| formula | space group | method | bulk elastic modulus [GPa] | expt. |
|---|---|---|---|---|
| MgCu2SiSTe3 | Cm | GGA-PBEsol | 60 | - |
| Mo2Zr2C3 | R3m | GGA-PBEsol | 229 | - |
| copper gallium ditelluride (CuGaTe2) | P3m1 | GGA-PBEsol | 54 | CuGaTe2 (I-42d): bulk modulus 51.5 GPa (from speeds of sound) |
| ZrAg2Cl6 | R-3 | GGA-PBEsol | 15 | - |
| CoBaS2O8 | C2/m | PET-OMat-S (machine-learned potential) | 52 | - |
| ZnNi2Mn | I4/mmm | GGA-PBEsol | 174 | - |
| HfSc3Mg2 | P4/mmm | HSE | 58 | - |
| MnMoAs | F-43m | GGA-PBEsol | 223 | - |
| Ag2PtMg6 | P-3m1 | SevenNet-l3i5 (machine-learned potential) | 56 | - |
| Ti3Ir | Fm-3m | PET-OMAD-S (machine-learned potential) | 162 | - |
| CuNb2Si2 | Immm | GGA-PBEsol | 199 | - |
| Al2In2Cu4S6TeSe | P1 | PET-OMat-S (machine-learned potential) | 65 | - |
| Hg8BeMgS4Se6 | C2 | SevenNet-0 (machine-learned potential) | 44 | - |
| CuGdO3 | Pnma | GGA-PBEsol | 128 | - |
| CuRuNb | I4mm | GGA-PBEsol | 222 | - |
| V7Ru5 | Cmmm | PET-MAD-S 1.6 (machine-learned potential) | 191 | - |
| Y4ScS4 | I4/m | GGA-PBEsol | 89 | - |
| Ni5Ta | C2/m | GGA-PBEsol | 239 | - |
| Au4HfSc | C2/m | GGA-PBEsol | 159 | - |
| Ir2Sc12TeSe3 | P-6 | PET-OMAD-S (machine-learned potential) | 78 | - |
| NaBC | P-6m2 | r²SCAN | 143 | - |
| SnNa2I4 | Cmmm | PET-OMat-S (machine-learned potential) | 11 | - |
| LaSrGe4 | I-4m2 | GGA-PBEsol | 57 | - |
| GaIn2BNP3 | P1 | GGA-PBEsol | 102 | - |